Simulation summary

CuAu-ordered Ga2PAs, +1% (100) biaxial strain
functional: PBE
lattice constant c: 5.680 Å
density: 4.511 g/cm³
mean distance to the nearest neighbour: 2.430 Å
shortest distance from As to its first shell of neighbours: 2.473 Å
longest distance from As to its first shell of neighbours: 2.484 Å
strain normal to the (100) plane: -0.461 %

Al3BN4 (space group P3m1, trigonal), external pressure of 4 GPa
functional: HSE06@PBE
theoretical smallest direct gap: 6.209 eV

CaB6 (space group Pm-3m, cubic), +1.6% (110) biaxial strain
functional: r2SCAN+rVV10
volume: 10.3 Å³/atom
experimental value: unstrained CaB6 (Pm-3m): volume = 10.17 Å³/atom (diffraction)

PbSn4S5 (space group I4/mmm, tetragonal), +2% [110] uniaxial strain
functional: PBEsol
theoretical band gap: 0.00 eV

anti-rutile Ti2N, external pressure of 4 GPa
functional: LAK
density of states within about 0.2 eV of the Fermi level: 0.425 states/eV per atom

HfSeTe, free-standing 2D crystal, keeping the VSeTe lattice
functional: PBEsol
density of states within about 0.2 eV of the Fermi level: 0.881 states/eV per atom

BiGaS3 (space group R3c), at 0.5 GPa
functional: PBEsol
lattice constant a: 6.680 Å
lattice constant c: 16.83 Å
density: 5.742 g/cm³
mean distance to the nearest neighbour: 2.446 Å
mean distance from the Ga site to its 6 nearest neighbours: 2.488 Å

Mg4Zn3O7 (space group C2/m, monoclinic), 52% unlike-species pairs, C2/m ordering
functional: PBEsol
energy relative to the Cm order: -1.300 meV/atom

HfZrN2Br2, free-standing 2D crystal, +6% in-plane uniaxial strain perpendicular to the shortest lattice vector, other dimensions fixed
functional: r²SCAN
electron effective mass: 0.59 m_e

AlBNAs (space group P-6m2, hexagonal)
functional: LDA
bulk modulus: 77 GPa

Mo
functional: PBE
volume: 15.8 Å³/atom
experimental value: volume = 15.58 Å³/atom (diffraction)

BiSeCl (space group Pnma, orthorhombic)
functional: LDA
electron effective mass: 0.29 m_e

Ru2Pt (space group P-62m, hexagonal)
functional: PBE
density of states within about 0.2 eV of the Fermi level: 1.203 states/eV per atom

BaAu2 (space group P6/mmm)
functional: PBEsol
density of states within about 0.2 eV of the Fermi level: 0.313 states/eV per atom
mean Fermi velocity: 6.922 10⁵ m/s

TiTaW2 (space group P-3m1, trigonal), +1% [11-20] uniaxial strain
functional: PBEsol
density of states within about 0.4 eV of the Fermi level: 1.000 states/eV per atom
energy relative to the unstrained cell: 0.983 meV/atom
uniaxial stress, positive in tension: 2.001 GPa

MgPtO2 (space group R-3m, rhombohedral), +1% [11-20] uniaxial strain
functional: PBE
density of states within about 0.2 eV of the Fermi level: 0.835 states/eV per atom
mean Fermi velocity: 2.438 10⁵ m/s
energy relative to the unstrained cell: 0.387 meV/atom
uniaxial stress, positive in tension: 1.121 GPa

YCu (space group Pm-3m, cubic)
functional: r²SCAN
density: 6.097 g/cm³
mean distance to the nearest neighbour: 2.999 Å
lattice constant a: 3.463 Å
mean distance from the Y site to its 8 nearest neighbours: 2.999 Å
experimental value: a = 3.476 Å

In2NAs (space group R3m, rhombohedral), -1% [0001] uniaxial strain
functional: r²SCAN
density of states within about 0.2 eV of the Fermi level: 0.112 states/eV per atom
energy relative to the unstrained cell: 0.863 meV/atom
uniaxial stress, positive in tension: -1.307 GPa

AgCuCl2 (space group R-3m, rhombohedral), external pressure of 12 GPa
functional: PET-OMat-S (machine-learned potential)
volume: 16.2 Å³/atom

Ba2NiB2O6 (space group C2/m)
functional: PBE+U
volume: 12.8 Å³/atom

InGaAlN3 (space group Cm), +2.25% shear strain between [001] and [010]
functional: PET-OMAD-S (machine-learned potential)
energy relative to the unstrained cell: 1.714 meV/atom
shear stress: 1.974 GPa

Mn3Cu3Sn2 (space group P-6m2, hexagonal)
functional: PW91
density of states at the Fermi level: 0.869 states/eV per atom
spin polarisation near the Fermi level: -57.13 %
largest spin moment on one atom: 2.551 μB

ZnPb2WO5 (space group P3m1, trigonal)
functional: PBE
density of states within about 0.2 eV of the Fermi level: 0.464 states/eV per atom

Li2MnN2 (space group P-3m1, trigonal)
functional: HSE06
largest spin moment on one atom: 2.803 μB

Na3SbSeS3 (space group R3m, rhombohedral), -2.25% (0001) biaxial strain
functional: PBEsol
theoretical band gap: 1.68 eV

CuAu-type InGaP2
functional: GFN1-xTB (tight binding)
elastic constant C44: 42.31 GPa
Poisson's ratio (Hill average): 0.302
Vickers hardness (empirical estimate): 4.972 GPa
longitudinal speed of sound in a polycrystal: 5.226 km/s
transverse speed of sound in a polycrystal: 2.783 km/s
elastic Debye temperature: 320.6 K

CdZn3S4 (space group P3m1, trigonal), biaxially strained by +1.5% in the (10-10) plane, cell otherwise fixed
functional: PET-MAD-S 1.6+D3(BJ) (machine-learned potential)
energy relative to the unstrained cell: 4.799 meV/atom
mean in-plane stress, positive in tension: 2.406 GPa

Cd5Sn (space group R32, rhombohedral)
functional: optB88-vdW
remark: doubtful: it includes the strain energy of another functional's geometry
formation energy: 0.04 eV/atom

Sr2ZrSnO6 (space group I4/m, tetragonal)
functional: HSE06@PBE
theoretical band gap: 6.05 eV

Ag3Sn (space group Pm-3m)
functional: PBEsol
bulk modulus: 101 GPa

NaSbSTe (space group Pmm2, orthorhombic), external pressure of 4 GPa
functional: PBE
remark: doubtful
density of states within about 0.4 eV of the Fermi level: 0.216 states/eV per atom

LuAlS3 (space group C2/m)
functional: MACE-MPA-0 (machine-learned potential)
remark: without LO-TO splitting
highest zone-center phonon: 437 cm-1